Computed values

As measured, bulk ZnAs (Pbca) has a band gap of 0.9 eV (diffuse reflectance).
Task: estimate the HSE06@PBE result for a (100)-oriented orthorhombic ZnAs surface (d_slab = 8.6 Å).
Answer: calculated electronic band gap 1.34 eV

In experiments on GaAlO3 (alloy, R-3c), the band gap is 6.45 eV (film, XPS energy-loss onset).
Q: What does HSE06@PBE give for a (112̄0)-oriented GaAlO₃ surface (#148) (d_slab = 9.9 Å)?
A: The calculated electronic band gap is 3.88 eV.

Task: estimate the HSE06 result for Y₃TaO₇ (#63).
Answer: calculated electronic band gap 5.03 eV

Task: estimate the r²SCAN+D3(BJ)+SOC result for a (100) thin film of Na₃Sn (around 10 angstroms thick, outermost sodium swapped out for cadmium).
Answer: calculated electronic band gap 0.00 eV

Task: estimate the LDA result for a nanosheet of InSbSe₂Te.
Answer: calculated electronic band gap 0.56 eV

Q: What does HSE06 give for a (001) thin film of Sr₂VO₄ (around 13 angstroms thick, outermost strontium swapped out for lead)?
A: The calculated electronic band gap is 0.00 eV.

Task: estimate the PBE result for OsFe₃B₄ (#6).
Answer: calculated electronic band gap 0.00 eV

As measured, CdI2 (P63mc) has a band gap of 3.2 eV (an indirect gap, at an unstated temperature, by optical absorption, on a single crystal).
Q: What does LDA give for a sheet of 6H-CdI2 (P3m1) (4 layers)?
A: The calculated electronic band gap is 2.11 eV.

Experiment gives RbYS2 (R-3m) a band gap of 4.04 eV (doped, band edge in photoluminescence excitation).
Q: What does PBEsol give for a (112̄0)-oriented RbYS₂ surface (#166) (d_slab = 6.1 Å)?
A: The calculated electronic band gap is 1.71 eV.

Q: What does PBE0@PBE give for AlGa₃As₃P (#160)?
A: The calculated electronic band gap is 2.51 eV.

Task: estimate the PBEsol result for a (100)-oriented TiSiO₄ surface (#31) (d_slab = 8.4 Å).
Answer: calculated electronic band gap 2.24 eV

Q: What does GW (G0W0 from PBE) give for ScAlO3 (R3c)?
A: The calculated electronic band gap is 7.32 eV.